First-principles data

* MgZnO2 in P3m1, +2% biaxial strain in the (11-20) plane: MACE-MPA-0 (machine-learned potential) E_strained − E_unstrained 5.483 meV per atom, avg. in-plane stress (+ = tension) 3.605 GPa
* bct In: PBEsol volume per atom 25.5 Å³ per atom; vs measured: volume = 25.49 Å³/atom (diffraction)
* Ga3Al3NP5 in Cm: GFN1-xTB (tight binding) K0 71 GPa
* SnSi2O6 in C222, under 10 GPa: PBE CBM effective mass 0.63 m₀
* MgY2Se4 in P-6m2: PBE lattice parameter a 4.825 angstrom, unit cell dimension c 11.30 angstrom, calculated density 3.776 g/cm^3, average nearest-neighbor distance ⟨dNN⟩ 2.656 angstrom
* Hg2ZnSe2Te in Immm: PBE (remark: doubtful: it includes the strain energy of another functional's geometry) ΔHf -0.08 eV per atom
* cubic NaNbO3: WC (remark: doubtful: it includes the strain energy of another functional's geometry) ΔHf -2.52 eV per atom; vs measured: NaNbO3 (Pbcm): formation enthalpy = -1315.9 kJ/mol (298 K)
* ordered NbAs0.125P0.875 in C2, +0.75% (001) biaxial strain: PET-MAD-S 1.6 (machine-learned potential) E_strained − E_unstrained 2.064 meV per atom, avg. in-plane stress (+ = tension) 2.736 GPa
* NaLaTi2O6 in P4/mmm: PBE computed Eg^dir 2.191 eV
* YAlSi2O7 in C2: HSE06 computed Eg^dir 6.600 eV
* wurtzite BN: PBE softest optical mode frequency at q = 0 (negative if unstable) 471.7 cm-1, average high-frequency dielectric constant 4.623, n_avg (long-wavelength limit, mean over directions) 2.150, extraordinary minus ordinary refractive index 0.038; vs measured: BN (hexagonal layered (hBN), P63/mmc): size of the birefringence = 0.9 (single crystal, at 250 nm, optically negative, imaging spectroscopic ellipsometry); BN (zincblende, F-43m): electronic permittivity = 4.5, refractive index = 2.1
* MgCdV2O7 in Ima2: PBE+U volume per atom 11.5 Å³ per atom
* ordered PbS0.5Se0.5 in R-3m, under 2 GPa: PBEsol volume per atom 26.1 Å³ per atom
* ordered GaTe0.5Se0.5 in P-6m2, under uniaxial strain of +0.8% in the [1-100] direction: HSE06@PBE computed Eg^dir 0.678 eV; vs measured: GaTe0.5Se0.5 (alloy, monoclinic, C2/m): band gap = 1.8 eV (nanostructure, photoluminescence)
* B1 YBi: PET-OMat-S (machine-learned potential) volume per atom 31.9 Å³ per atom
* Al: PBE elastic stiffness constant C44 33.15 GPa, Poisson's ratio (Voigt–Reuss–Hill average) 0.330, isotropic aggregate VP 6.579 km s⁻¹, S-wave velocity of the polycrystalline material 3.317 km s⁻¹, θD^el 434.9 K; vs measured: C44 = 28 GPa (fcc), Poisson's ratio = 0.34 (face-centered cubic), longitudinal speed of sound = 6.32 km/s (at 5 MHz), transverse speed of sound = 3.13 km/s, Debye temperature = 428 K (low-temperature value)
* KLaSn2O6 in Amm2, -1% (010) biaxial strain: PBE (remark: doubtful) direction-averaged hole mass mh (harmonic mean) 1.957 m₀
* shandite Co3InSnS2, +1.5% (11-20) biaxial strain: rev-vdW-DF2 E_strained − E_unstrained 4.354 meV per atom, avg. in-plane stress (+ = tension) 2.892 GPa
* Pb3NAs in Pnma: PET-OMat-S (machine-learned potential) (remark: doubtful: it relaxed to a cell whose proportions differ from the given one's by over 8%; without LO-TO splitting) top zone-centre optical mode 282 cm-1
* Al6PAs5 in P3m1: MACE-MPA-0 (machine-learned potential) (remark: without LO-TO splitting) top zone-centre optical mode 394 cm-1
* MgCd2ZnSe4 in Amm2, -3.6% uniaxial strain along [100]: LDA computed Eg^dir 0.684 eV
* α-PbO2-type GeO2: PBE computed bandgap 1.49 eV; vs measured: GeO2 (rutile, P42/mnm): band gap = 4.68 eV (10 K, optical absorption)
* Pt2PdNiSi4 in Pm, +2.4% shear, axes [100] and [010]: BLYP D(E) averaged from about 0.2 eV below to about 0.2 eV above EF 0.307 states/eV per atom, E_strained − E_unstrained 1.332 meV per atom, shear stress 1.123 GPa
* Sn2CO6 in C2: LDA (remark: doubtful) direction-averaged hole mass mh (harmonic mean) 5.110 m₀